Simulation summary

* In4GaAs5 in I-4m2, (100) surface, 8.5 Å film: DFT-HSE06 calculated E<sub>g</sub> (direct) 1.445 eV [lab value: Ga0.2In0.8As (alloy, F-43m): band gap 0.51 eV (film, 300 K, direct; epitaxial single crystal on (100) GaAs, n = 1e17-1e18 cm-3, electroreflectance)]
* orthorhombic Zn3HgBeTe5 in Imm2, (100) surface plane, 4.3 Å thick film: DFT-HSE06 calculated E<sub>g</sub> (direct) 2.511 eV
* Sr<sub>2</sub>ZrTiO<sub>6</sub> in I4/m, tetragonal: DFT-PBEsol calculated E<sub>g</sub> (direct) 2.696 eV
* NaMgCuF<sub>6</sub> in P312, trigonal, (11-20)-oriented surface, 5.1 Å film: DFT-HSE06 (remark: doubtful: the run may have ended in a false, metastable or unconverged electronic or spin state) calculated E<sub>g</sub> (direct) 2.529 eV, maximum local spin moment 0.069 μ_B
* Ga<sub>3</sub>As<sub>2</sub>Sb in P31m, trigonal, (10-10)-oriented surface, 12.3 Å film: HISS calculated E<sub>g</sub> (direct) 1.766 eV
* HgMgTe2 in R3m, (11-20) surface, 4.6 Å film: DFT-r2SCAN calculated E<sub>g</sub> (direct) 2.278 eV
* Li<sub>5</sub>NBr<sub>2</sub> in Immm, orthorhombic, (010)-oriented surface, 6.0 Å film: DFT-HSE06 calculated E<sub>g</sub> (direct) 3.015 eV
* hexagonal perovskite barium nickelate: DFT-r2SCAN calculated E<sub>g</sub> (direct) 1.729 eV
* CsKCd<sub>2</sub>Sb<sub>2</sub> in P-3m1, trigonal, (11-20)-oriented surface, 4.8 Å film: HISS calculated E<sub>g</sub> (direct) 1.373 eV
* InBr<sub>2</sub> in Pnna, orthorhombic: HISS calculated E<sub>g</sub> (direct) 3.830 eV
* Ga<sub>6</sub>Se<sub>5</sub>S in Cm, monoclinic, sheet, 2 layers: r2SCAN+D3(BJ) calculated E<sub>g</sub> (direct) 2.122 eV
* CaPb<sub>4</sub>S<sub>5</sub> in Immm, orthorhombic: DFT-HSE06 calculated E<sub>g</sub> (direct) 1.435 eV, hole effective mass m<sub>h</sub>* harmonically averaged over directions 0.224 m_0
* KIrS<sub>2</sub> in P-3m1, trigonal, (11-20)-oriented surface, 7.3 Å film: DFT-PBEsol calculated E<sub>g</sub> (direct) 0.531 eV
* Cd<sub>5</sub>Se<sub>3</sub>Te<sub>2</sub> in R3m, rhombohedral, (010)-oriented surface, 8.8 Å film: DFT-r2SCAN calculated E<sub>g</sub> (direct) 1.737 eV [lab value: CdSe0.6Te0.4 (hexagonal, P63mc): band gap 1.55 eV (film, optical absorption)]
* RuPS in P21/c, (100) surface, 5.3 Å film: GW (G0W0@r2SCAN) calculated E<sub>g</sub> (direct) 0.455 eV
* LaSO in Cmce, orthorhombic, (110)-oriented surface, 8.0 Å film: PBEsol+D3(BJ) calculated E<sub>g</sub> (direct) 2.057 eV